Simulation summary

Compound & Symmetry & Case & Functional & Remark & Result & observed \\
\hline
ordered BaCl₁.₅Br₀.₅ & #164 & - & RPA@r²SCAN & - & E_f -2.78 eV per atom & - \\
CsZnIrCl₆ & #149 & - & HSE & - & computed minimum direct band gap 3.947 eV & - \\
Sc₄SnSe₃ & #65 & under biaxial strain of -1.5% in the (010) plane & CHGNet 0.3.0 (machine-learned potential) & - & volume 21.5 Å3/atom & - \\
HfPtO₄ & #65 & input structure in space group P2/m & HSE06+D3 & - & ρ 10.51 g/cm^3; mean nearest-neighbour (NN) spacing 2.004 Å; cell parameter a 6.563 Å; unit-cell edge length b 6.639 Å; unit-cell parameter c 3.174 Å; closest interatomic contact involving platinum 1.986 Å & - \\
MnGaGe & #129 & under biaxial strain of +1% in the (001) plane & SevenNet-l3i5 (machine-learned potential) & - & strain energy 1.328 meV atom⁻¹; average in-plane normal stress (+ tensile, − compressive) 1.354 GPa & - \\
ordered Zn₀.₄Cd₀.₂Hg₀.₄Se₀.₄Te₀.₆ & #1 & P1 configuration, 59% heteroatomic pairs & HSE & doubtful: it includes the strain energy of another functional's geometry & energy relative to the Cm ordering with 54% unlike pairs 0.060 meV atom⁻¹ & - \\
MnNi₂Li & #225 & - & MACE-MPA-0 (machine-learned potential) & - & softest optical mode frequency at q = 0 (negative if unstable) 170.2 cm⁻¹ & - \\
K₂SrZn₂S₄ & #12 & - & GGA-PBEsol & - & total (electronic + ionic) dielectric constant 9.9 & - \\
iron diboride & #191 & - & GGA-PBEsol & - & K0 309 GPa & - \\
TaRuCu₃Pt & #160 & - & r²SCAN & - & cell parameter a 4.786 Å; unit-cell parameter c 12.21 Å; ρ 13.74 g/cm^3; mean nearest-neighbour (NN) spacing 2.533 Å & - \\
SbB₂NAs₂ & #44 & - & vdW-DF2 & - & electronic DOS in a window of about ±0.2 eV centered on the Fermi energy 0.241 states/eV per atom & - \\
MoRu₄Ge₃ & #139 & - & GAM & - & electronic DOS in a window of about ±0.2 eV centered on the Fermi energy 0.716 states/eV per atom; maximum spin magnetic moment on a single atom 1.139 μ_B & - \\
alpha-cristobalite silicon(IV) oxide & - & - & r²SCAN & - & volume 14.4 Å3/atom & volume = 14.27 Å³/atom (diffraction) \\
C₁₁H₁₃ClN₂O & #2 & +0.5% axial strain in the [100] direction & HSE06+D3 & - & computed Eg 4.18 eV & - \\
scandium sesquiselenide & #70 & +3% axial strain in the [001] direction & HSE & - & computed minimum direct band gap 1.440 eV & unstrained Sc2Se3 (Fddd): band gap = 2.13 eV \\
AgCu₃Zn₄ & #123 & +1.5% axial strain in the [001] direction & r²SCAN & - & electronic DOS in a window of about ±0.2 eV centered on the Fermi energy 0.244 states/eV per atom & - \\
ZrW₂MoSi₄ & #12 & - & MACE-MPA-0 (machine-learned potential) & doubtful: it relaxed to a cell whose proportions differ from the given one's by over 8% & K0 177 GPa & - \\
HfSnO₄ & #31 & - & HSE06@PBE & - & computed minimum direct band gap 4.124 eV & - \\
CdCuZn₂O₄ & #10 & at p = 4 GPa & SOGGA & - & electronic DOS in a window of about ±0.2 eV centered on the Fermi energy 0.455 states/eV per atom & - \\
HfNi2Si2 & I4/mmm & +0.5% uniaxial strain along [110] & SG4 & - & electronic DOS in a window of about ±0.2 eV centered on the Fermi energy 0.519 states/eV per atom; strain energy 0.179 meV atom⁻¹; σ_uniaxial (tensile > 0) 0.950 GPa & - \\
CrWB₄ & #191 & - & GGA-PBEsol & - & electronic DOS in a window of about ±0.4 eV centered on the Fermi energy 0.566 states/eV per atom; spin polarisation in the vicinity of the Fermi level 26.62 %; maximum spin magnetic moment on a single atom 1.197 μ_B & - \\
Ba3Mn2O3S4 & P63 & on the lattice of Ba3V2O3S4 & r²SCAN+rVV10 & - & electronic DOS in a window of about ±0.4 eV centered on the Fermi energy 0.185 states/eV per atom; spin polarisation in the vicinity of the Fermi level 99.43 %; maximum spin magnetic moment on a single atom 3.838 μ_B & - \\
Fe₅Co₃NiPd & #8 & uniaxially strained by +1.5% along [010], zero transverse strain & GGA-PBEsol & - & electronic DOS in a window of about ±0.2 eV centered on the Fermi energy 0.833 states/eV per atom; spin polarisation in the vicinity of the Fermi level -63.25 %; maximum spin magnetic moment on a single atom 2.793 μ_B; σ_uniaxial (tensile > 0) 5.027 GPa & - \\
Sc₃O & #167 & - & r²SCAN+rVV10 & - & electronic DOS in a window of about ±0.2 eV centered on the Fermi energy 1.049 states/eV per atom & - \\